How well do first-principles methods describe C9H7Br2NO2 (Cc)?

Volume
- calculated, r²SCAN+rVV10: 11.39 Å³/atom
- lab: 11.96 Å³/atom (213 K, diffraction)